DFT results

DFT-r2SCAN run on Y5SnSe4 (I4/m, no. 87) finished: unit-cell parameter a = 9.283 Å, unit cell dimension c = 5.867 Å
DFT-r2SCAN run on CdHg3STe3 (Amm2, no. 38), In_{Cd} center, 1 out of 4 finished: unit-cell parameter a = 4.551 Å, cell length b = 9.082 Å, unit cell dimension c = 12.85 Å, ⟨d_NN⟩ (dopant site, 4-fold coordination) = 2.766 Å, ΔV_atom/V_atom = 0.942 %
DFT-r2SCAN run on TiRhCu2 (I4/mmm), Hf substituting for Ti, 1 in 9 finished: unit-cell parameter a = 3.588 Å, unit cell dimension c = 8.174 Å, ⟨d_NN⟩ (dopant site, 12-fold coordination) = 2.695 Å, ΔV_atom/V_atom = 1.046 %
DFT-r2SCAN run on Cd3Zn2S5 (C2, no. 5), P_{S} center (site 2 of 3), 6.67% P substitution finished: unit-cell parameter a = 12.62 Å, cell length b = 5.661 Å, unit cell dimension c = 8.939 Å, ⟨d_NN⟩ (dopant site, 4-fold coordination) = 2.411 Å, ΔV_atom/V_atom = 0.115 %
HSE06+D3 run on SnI2O6F2 (P21) finished: unit-cell parameter a = 5.443 Å, cell length b = 10.10 Å, unit cell dimension c = 6.165 Å, crystal density = 5.129 g/cm^3, average nearest-neighbor distance ⟨d_NN⟩ = 1.857 Å, interaxial angle β in the conventional cell = 104.6 deg [lab value: a = 5.436, b = 9.91, c = 6.281 Å (293 K, X-ray diffraction, on the paper's own axes)]
DFT-PBEsol run on GdNiZn (P31m) finished: unit-cell parameter a = 6.938 Å, unit cell dimension c = 3.742 Å
DFT-r2SCAN run on Zr3Ta3Al2C4 (P3m1, no. 156) finished: unit-cell parameter a = 3.211 Å, unit cell dimension c = 19.36 Å
DFT-r2SCAN run on Ba2Pd4SbBi3 (C222, no. 21), Pb_{Bi} center (4-fold site), 1 out of 9 finished: unit-cell parameter a = 6.903 Å, cell length b = 6.922 Å, unit cell dimension c = 10.89 Å, ⟨d_NN⟩ (dopant site, 4-fold coordination) = 2.764 Å, ΔV_atom/V_atom = -0.170 %
DFT-r2SCAN run on HgZn3S4 (P-43m, no. 215), In_{Hg} center, 1 out of 4 finished: unit-cell parameter a = 5.545 Å, ⟨d_NN⟩ (dopant site, 4-fold coordination) = 2.507 Å, ΔV_atom/V_atom = 1.356 %
DFT-r2SCAN run on alpha-AgGaO2 (R-3m), Ti substituting for Ag, 1 in 7 finished: unit-cell parameter a = 2.994 Å, unit cell dimension c = 18.69 Å, ⟨d_NN⟩ (dopant site, 2-fold coordination) = 1.974 Å, ΔV_atom/V_atom = 0.504 %
DFT-r2SCAN run on β-Ti3Au, Ir_{Au} center, 1 out of 8 finished: unit-cell parameter a = 5.074 Å, ⟨d_NN⟩ (dopant site, 12-fold coordination) = 2.790 Å, ΔV_atom/V_atom = -0.590 %
DFT-r2SCAN run on MgTe (Fm-3m) finished: unit-cell parameter a = 5.944 Å, crystal density = 4.804 g/cm^3, average nearest-neighbor distance ⟨d_NN⟩ = 2.972 Å, mean Mg–neighbor distance (6 nearest neighbors) = 2.972 Å [lab value: MgTe (wurtzite, P63mc): density = 3.85 g/cm³]
DFT-r2SCAN run on Ni3AgCu2Sn2 (P-4m2, no. 115), Au_{Ag} center, 1 out of 4 finished: unit-cell parameter a = 3.920 Å, unit cell dimension c = 7.273 Å, ⟨d_NN⟩ (dopant site, 12-fold coordination) = 2.765 Å, ΔV_atom/V_atom = 0.073 %
DFT-r2SCAN run on BaAg2AlSe4 (I222, no. 23) finished: unit-cell parameter a = 7.047 Å, cell length b = 7.217 Å, unit cell dimension c = 8.173 Å
r2SCAN+D3(BJ) run on CuInHf2O6 (R3, no. 146) finished: unit-cell parameter a = 5.410 Å, unit cell dimension c = 14.61 Å
DFT-PBEsol run on TeO2 (Ima2) finished: unit-cell parameter a = 6.920 Å, cell length b = 13.07 Å, unit cell dimension c = 4.340 Å
DFT-r2SCAN run on Mg4STe3 (Pmn21, no. 31), O_{S} center, 1 out of 4 finished: unit-cell parameter a = 8.765 Å, cell length b = 7.582 Å, unit cell dimension c = 7.098 Å, ⟨d_NN⟩ (dopant site, 4-fold coordination) = 2.068 Å, ΔV_atom/V_atom = -3.753 %
DFT-r2SCAN run on K3HWOS4 (Pmn21, no. 31) finished: unit-cell parameter a = 9.616 Å, cell length b = 6.410 Å, unit cell dimension c = 8.140 Å
DFT-PBEsol run on rhombohedral perovskite LaCuO3 finished: unit-cell parameter a = 5.474 Å, unit cell dimension c = 13.04 Å [lab value: a = 5.499, c = 13.217 Å (trigonal)]
DFT-PBEsol run on Cs2UO2Cl4 (C2/m), N substituting for O, 25% N finished: unit-cell parameter a = 11.88 Å, cell length b = 7.576 Å, unit cell dimension c = 5.827 Å, average distance from the dopant site to its nearest neighbor = 1.791 Å, ΔV_atom/V_atom = -0.230 %
DFT-r2SCAN run on MnFePt2Ni4 (C2/m, no. 12), Zn_{Fe} center, 1 out of 4 finished: unit-cell parameter a = 5.413 Å, cell length b = 5.411 Å, unit cell dimension c = 7.345 Å, ⟨d_NN⟩ (dopant site, 12-fold coordination) = 2.597 Å, ΔV_atom/V_atom = 0.075 %
DFT-r2SCAN run on CaTi4O8 (R-3m, no. 166) finished: unit-cell parameter a = 5.892 Å, unit cell dimension c = 16.83 Å
DFT-HSE06 run on ZnCrPO5 (P-1, no. 2), Cu_{Zn} center, 1 out of 4 finished: unit-cell parameter a = 5.308 Å, cell length b = 5.364 Å, unit cell dimension c = 7.131 Å, ⟨d_NN⟩ (dopant site, 3-fold coordination) = 1.997 Å, ΔV_atom/V_atom = -0.741 %
r2SCAN+D3(BJ) run on InGa5Te4S2 (Cm, no. 8) finished: unit-cell parameter a = 17.37 Å, cell length b = 3.973 Å, unit cell dimension c = 10.41 Å, crystal density = 5.029 g/cm^3, average nearest-neighbor distance ⟨d_NN⟩ = 2.484 Å, interaxial angle β in the conventional cell = 107.3 deg
DFT-r2SCAN run on CuHg2AlTe4 (Pmn21, no. 31) finished: unit-cell parameter a = 8.826 Å, cell length b = 7.715 Å, unit cell dimension c = 7.329 Å, crystal density = 6.669 g/cm^3, average nearest-neighbor distance ⟨d_NN⟩ = 2.657 Å, mean Te–neighbor distance (4 nearest neighbors) = 2.731 Å
DFT-r2SCAN run on 211 MAX phase vanadium aluminum carbide, Ge_{C} center, 1 out of 8 finished: unit-cell parameter a = 2.935 Å, unit cell dimension c = 13.21 Å, ⟨d_NN⟩ (dopant site, 6-fold coordination) = 2.244 Å, ΔV_atom/V_atom = 4.351 %
DFT-r2SCAN run on SrCa8Mg4 (I4/mmm), Ba substituting for Ca (12-fold site), 6.25% Ba finished: unit-cell parameter a = 12.10 Å, unit cell dimension c = 6.778 Å, ⟨d_NN⟩ (dopant site, 12-fold coordination) = 3.857 Å, ΔV_atom/V_atom = 1.914 %
DFT-r2SCAN run on Cd4MnS5 (I-4, no. 82), I_{S} center (next to 3 Cd and 1 Mn), 1 out of 15 finished: unit-cell parameter a = 9.314 Å, unit cell dimension c = 5.895 Å, ⟨d_NN⟩ (dopant site, 4-fold coordination) = 2.971 Å, ΔV_atom/V_atom = 3.893 %
DFT-r2SCAN run on CaLa2Se4 (I-42d, no. 122), Cl_{Se} center, 1 out of 16 finished: unit-cell parameter a = 9.013 Å, unit cell dimension c = 9.155 Å, ⟨d_NN⟩ (dopant site, 9-fold coordination) = 3.348 Å, ΔV_atom/V_atom = -0.024 %
DFT-r2SCAN run on La3In5 (Cmcm) finished: unit-cell parameter a = 10.46 Å, cell length b = 8.475 Å, unit cell dimension c = 10.69 Å
DFT-r2SCAN run on WPt3 (P63/mmc, no. 194), Nb_{W} center, 1 out of 6 finished: unit-cell parameter a = 5.528 Å, unit cell dimension c = 4.637 Å, ⟨d_NN⟩ (dopant site, 12-fold coordination) = 2.790 Å, ΔV_atom/V_atom = 0.397 %
DFT-r2SCAN run on Ga3Al4P4As3 (R3m, no. 160), Te_{P} center (site 2 of 4), 1 out of 12 finished: unit-cell parameter a = 3.961 Å, unit cell dimension c = 67.39 Å, ⟨d_NN⟩ (dopant site, 4-fold coordination) = 2.687 Å, ΔV_atom/V_atom = 1.825 %